| formula | symmetry | case | functional | result | experimental value |
|---|---|---|---|---|---|
| ilmenite-type calcium tin oxide | - | temperature: 300, carriers: electrons, doping: 19 | r2SCAN's bands with HSE06's correction to the gap (with spin-orbit coupling) | theoretical band gap with SOC 4.79 eV | band gap = 4.4 eV (powder, optical absorption) |
| Mg2TeI2 | R-3m | - | r2SCAN+rVV10 | magnetic moment per atom 0.00 μ_B/atom | - |
| La4BiO4(SO4)(OH)S2 | Pm | - | DFT-HSE06 | theoretical direct band gap 1.92 eV | - |
| Sn2SiSe4 | Pc | - | DFT-r2SCAN | formation energy from the elements -0.45 eV atom⁻¹ | - |
| YInS3 | R3m | - | r2SCAN+rVV10 | volumetric mass density 3.93 g/cm³; energy above the lowest-energy combination of other phases 67 meV atom⁻¹; E_coh per atom 4.78 eV atom⁻¹ | - |
| CaMg4Pd | Cmcm | wavelength: 532, thickness: 10 | DFT-PBEsol | minimum plasma frequency over polarization directions 4.59 eV; median-to-maximum ratio of the plasma frequencies along the three principal axes 0.88; reflectance at 532 nm 80 %; Q_LSP (−ε′/ε″) at 532 nm 1.99; lightness index L* 92; red–green coordinate a* -1 | - |
| sodium thioarsenate | Pmn21 | - | DFT-r2SCAN | average volume per atom 27.0 Å³ per atom | - |
| TiBeB | P63/mmc | - | DFT-r2SCAN | theoretical bandgap energy 0.00 eV | - |